DFT results

compound	symmetry	case	theory	remark	result	experimental value
GaZnSc2(110) surface	Fm-3m	11.7 Å film	PBEsol	-	density of states within about 0.2 eV of the Fermi level 0.984 states/eV per atom	-
double perovskite CaBa2TeO6(110) surface	-	11.8 Å film	r2SCAN	-	ionization potential 5.5 eV	-
Al2CuNi3Hf2(11-20) surface	P3m1	6.1 Å film	HSE06	doubtful: it includes the strain energy of another functional's geometry	surface energy 2.2 J/m²	-
CdNaRbO2	-	thin film exposing the (001) face, about 7 Å thick (on the ordered crystal's own axes)	HISS	-	computed band gap 3.2 eV	-
MoIr	P4/mmm	(110) surface, 9.7 Å film	r2SCAN+SOC	-	surface energy 3.4 J/m²	-
Pt2AuSn6	P-31m	(10-10) surface, 11.5 Å film	r2SCAN	-	mean distance to the nearest neighbour 2.632 Å; distance between the film's outermost nuclei 9.523 Å; shortest distance between two atoms 2.592 Å	-
TaNb2W8	C2/m	(100) surface, 7.8 Å film	HSEsol	-	computed band gap 0.0 eV	-
ZnTe	P6_422	substitutional Ni on the Zn site, 1 in 12	HSE06	doubtful	computed widest gap near the Fermi level 0.549 eV	undoped ZnTe (F-43m): band gap = 2.39 eV (2 K)
In3Ag8Au	P3m1	neutral Au-on-Ag antisite (site 7 of 8), 48-atom cell	HSE06	doubtful	density of states within about 0.4 eV of the Fermi level 0.200 states/eV per atom	-
In2TeSe	P6_3mc	2D form, 1 layer	rev-vdW-DF2	doubtful	ionization potential 5.8 eV	-
ZnCdMgSe3	Cm	-	evGW@r2SCAN	-	computed widest gap near the Fermi level 2.756 eV; computed gap between filled and empty levels 2.756 eV	-
CoRh4V4	I4/mmm	substitutional Cu on the Rh site, 1 in 12	SG4	doubtful: it includes the strain energy of another functional's geometry	substitution energy 1.0 eV	-